First-principles data

Formula	Space group	Case	Theory	Remark	Result	experiment
monoclinic ordered In₀.₅Ga₀.₅P₀.₅As₀.₅	Pc	P1 ordering, 50% unlike pairs	PBE	-	density ρ 4.832 g/cm³; mean nearest-neighbour distance 2.459 Å; lattice constant a 7.147 Å; b-axis lattice constant 8.290 Å; c-axis lattice parameter 7.147 Å; angle between the a and c axes of the conventional cell 109.5 deg	-
marcasite-type ruthenium diphosphide	-	-	PBE	-	G_VRH 139.3 GPa; polycrystalline Young's modulus (Hill) 335.5 GPa; Poisson's ratio (Voigt–Reuss–Hill average) 0.204; polycrystalline longitudinal elastic wave velocity vl 7.814 km s⁻¹; transverse wave speed cT in a polycrystalline solid 4.763 km s⁻¹	-
orthorhombic Cd₄Zn₂SeTe₅	Pmm2	+2.4% biaxial strain parallel to (010), zero out-of-plane strain	r²SCAN	-	electron effective mass m* 0.09 m_e	-
rhombohedral cesium oxide	R3̄m	-3% [11̄00] uniaxial strain	HSE06@PBE	-	calculated electronic band gap 1.8 eV	unstrained Cs2O (R-3m): band gap 2.0 eV
Ga2AlN3	Cm	-4.5% biaxial strain in the (100) plane, other dimensions held	HSE06@PBE	-	calculated electronic band gap 4.3 eV	Ga2AlN3 (alloy, P63mc): band gap 4.09 eV (film, photoluminescence peak)
rhombohedral BiS₃	R3m	-	PBE+D4	-	heat of formation 0.1 eV/atom	-
Bi₂SbAsSe₃Te₃	-	isolated sheet	PBEsol	doubtful	ionisation energy 5.5 eV	-
cubic Cu₄NH	P4̄3m	under biaxial strain of +2.4% in the (001) plane	PBE+D3	-	strain energy 1.631 meV/atom; mean biaxial stress (tension positive) 1.162 GPa	-